- stishovite (SiO2) (P42/mnm), (001) surface, 8.0 Å film: r2SCAN calculated electronic band gap 3.42 eV [measured: bulk SiO2 (P42/mnm): optical gap = 8.75 eV (single crystal, 290 K, optical absorption threshold)]
- Hf3ZrO8 (Pmm2), neutral O vacancy (site 6 of 6), 24-atom cell: PBE0@PBE calculated widest gap in the density of states around E_F 3.328 eV, calculated E_gap (HOMO-LUMO) 2.883 eV
- 2H-tantalum disulphide, atomically thin sheet, 2 layers: vdW-DF-cx D(E) averaged from about 0.2 eV below to about 0.2 eV above E_F 0.756 states/eV per atom
- eta-AuSn4 (Ccce): PBE D(E) averaged from about 0.2 eV below to about 0.2 eV above E_F 0.440 states/eV per atom
- Sn2GeSeTe2 (P3m1), (11-20) surface, 6.4 Å film: PBEsol specific surface energy 0.42 J m⁻²
- GeBi2Te4 (R3m), sheet, 1 layer: rev-vdW-DF2 (remark: doubtful) ionisation energy 5.42 eV
- Ta2O5 (ditantalum pentoxide) (Pmmn), (010) surface, 13.0 Å film: PBEsol ionisation energy 5.64 eV
- rutile HfO2 (P42/mnm), N substituting for O, 1 in 16: MACE-MPA-0 (machine-learned potential) substitutional energy 5.08 eV
- RbAuO2 (rubidium gold oxide) (Cmcm), (100) surface, 4.7 Å film: HSE06@PBE electron affinity 0.98 eV
- layered hexagonal aluminium nitride (P63/mmc): B3LYP calculated widest gap in the density of states around E_F 5.137 eV, calculated E_gap (HOMO-LUMO) 5.137 eV [measured: AlN (P63mc): band gap = 6.28 eV]
- TiMoTe2Se2, atomically thin sheet: MS2 (remark: doubtful: it includes the strain energy of another functional's geometry) mixing enthalpy ΔH_mix with respect to TiMoSe4 and TiMoTe4 in the same 2D structure -7.763 meV atom⁻¹
- PdPb2 (I4/mcm), (101) surface, 6.7 Å film: r2SCAN (remark: doubtful: it includes the strain energy of another functional's geometry) specific surface energy 0.58 J m⁻²